Computed values

Crystal  Symmetry  System  Functional  Remark  Result  measured
Nb₁₀MoWSn₄  I4̄2m  -  PBEsol  -  volume 17.8 Å³/atom  -
H2NiC2N4  Pnnm  Bi substituting for Ni, 1 in 4  PBEsol+SOC  -  net spin moment of the cell 5.002 μB; largest spin moment on one atom 1.384 μB; largest orbital moment on one atom, in size 0.137 μB  -
ordered Rb₀.₂K₀.₈F  C2/m  (100)-oriented surface, 11.0 Å thin film  r2SCAN  -  surface energy 0.62 J/m2  -
ZrFeNiSi₂  I4̄m2  -  r2SCAN  -  lowest optical phonon at the zone centre (negative if imaginary) 165.7 cm⁻¹  -
La₂RhCo₃As₄  C222  substitutional bismuth impurity at the arsenic site (site 1 of 3), sublattice concentration 1/12  SCAN+rVV10  doubtful  density of states within about 0.4 eV of the Fermi level 0.586 states/eV per atom; spin polarisation near the Fermi level -1.87 %; net spin moment of the cell 3.549 μB; largest spin moment on one atom 1.480 μB  -
Ti₅Si₃ (pentatitanium trisilicide)  P6₃/mcm  -  HSE06  -  density of states within about 0.4 eV of the Fermi level 0.411 states/eV per atom  -
AlGe₉Si₂  P1  intermediate pair  HSE06  doubtful: it includes the strain energy of another functional's geometry  interaction energy of the pair (negative for attraction) 0.136 eV  -
NaFeO₆I  P312  -  r2SCAN  -  volume 12.3 Å³/atom  -
Zr₃Pd₄Ge₂Si₂  C2/m  -  r2SCAN  -  density of states within about 0.4 eV of the Fermi level 0.334 states/eV per atom  -
ZrMoO4  I41/amd  -  LDA  -  net magnetic moment 0.33 μB/atom  -
NbIrCu₄  F4̄3m  -  r2SCAN+SOC  -  density of states within about 0.4 eV of the Fermi level 0.329 states/eV per atom  -
antiperovskite Co₃PdN  -  -  PBEsol  -  density of states within about 0.4 eV of the Fermi level 1.095 states/eV per atom; spin polarisation near the Fermi level -56.98 %; largest spin moment on one atom 1.485 μB  Co3PdN (Pm-3m): ordered moment 1.2 μB (film, for Co, magnetometry)
ordered RuGe₀.₂Si₀.₈  P4/mmm  -  PET-OMAD-S (machine-learned potential)  -  shear modulus (Hill average) 106.7 GPa; Young's modulus (Hill average) 279.1 GPa; elastic constant C11 438.1 GPa; elastic constant C12 145.2 GPa; elastic constant C13 147.8 GPa; elastic constant C33 430.5 GPa  -
Ni₃AgCu₂Al₈  Pm  -  EAM (force field)  doubtful: it relaxed to a cell whose proportions differ from the given one's by over 8%  bulk modulus 100 GPa  -
Ag₄TeO₄S  P2₁3  substitutional arsenic impurity at the sulfur site, sublattice concentration 1/4  HSE06  doubtful: the cell isn't fully relaxed  substitution energy 2.46 eV  -
MgLa₁₄Bi  P4/mmm  neutral lanthanum monovacancy (site 3 of 5), 32-atom host supercell  r2SCAN  -  mean outward shift of the defect site's first shell of neighbours -0.075 Å; largest shift of a host atom 0.164 Å  -
Ti₄TaFe₅  P4/mmm  -  SevenNet-0 (machine-learned potential)  -  elastic constant C11 254.6 GPa; elastic constant C12 131.8 GPa; elastic constant C13 138.4 GPa; elastic constant C33 248.9 GPa; elastic constant C44 -9.33 GPa  -
CsAgSe₄  P2₁2₁2₁  (001)-oriented surface, 13.9 Å thin film  HSE06  -  electron affinity 2.44 eV  -
Cd₂ZnTe₃  Pm  neutral tellurium monovacancy (site 4 of 6), relative to the pure elements, supercell of 24 atoms  TM  doubtful: it includes the strain energy of another functional's geometry  formation energy 2.71 eV  -
Y₂ScGe₂  P4/mbm  (101)-oriented surface, 9.1 Å thin film  HSE06  -  work function 3.29 eV  -
Mg₃Y₃Rh₂Zn  P6̄2m  (101̄0)-oriented surface, 6.4 Å thin film  WC  doubtful: it includes the strain energy of another functional's geometry  surface energy 1.41 J/m2  -
Y₃Ru₂Au  P4/mmm  (110)-oriented surface, 7.2 Å thin film  HISS  -  work function 3.67 eV  -
W3Al8  C2/m  (100) surface, 8.9 Å film  LDA  -  density of states within about 0.2 eV of the Fermi level 0.588 states/eV per atom  -
TaTi₂O₆  P3̄1m  (112̄0)-oriented surface, 5.0 Å thin film  r2SCAN  -  ionization energy 4.60 eV  -